tetragonal Co<sub>2</sub>TiZrSb<sub>2</sub> (P-4m2) by r²SCAN+rVV10 => E<sub>f</sub> -0.72 eV per atom
hexagonal GaN (P6<sub>3</sub>/mmc) by DFT (r2SCAN) (remark: doubtful: it includes the strain energy of another functional's geometry) => E<sub>f</sub> -0.21 eV per atom [expt.: GaN (P63mc): formation enthalpy = -130 kJ/mol (a quantity whose measured values have been debated)]
tetragonal SnO by r²SCAN+rVV10 (remark: doubtful: it includes the strain energy of another functional's geometry) => E<sub>f</sub> -1.45 eV per atom [expt.: formation enthalpy = -285.8 kJ/mol (298 K)]
orthorhombic GaAlCu<sub>2</sub>O<sub>4</sub> (Imm2) by SCAN (remark: doubtful: it includes the strain energy of another functional's geometry) => E<sub>f</sub> -1.95 eV per atom
orthorhombic TiTa<sub>2</sub>HfO<sub>8</sub> (Cmmm) by DFT (LDA) (remark: doubtful: it includes the strain energy of another functional's geometry) => E<sub>f</sub> -3.27 eV per atom
tetragonal InNiLa<sub>2</sub>Sb<sub>4</sub> (P-4m2) by DFT (r2SCAN) => E<sub>f</sub> -0.73 eV per atom
tetragonal SnNaClBr<sub>2</sub> (P4/mmm) by DFT (LDA) (remark: doubtful: it includes the strain energy of another functional's geometry) => E<sub>f</sub> -1.16 eV per atom
cubic Ni<sub>3</sub>Y (Pm-3m) by DFT (PBEsol) => E<sub>f</sub> -0.22 eV per atom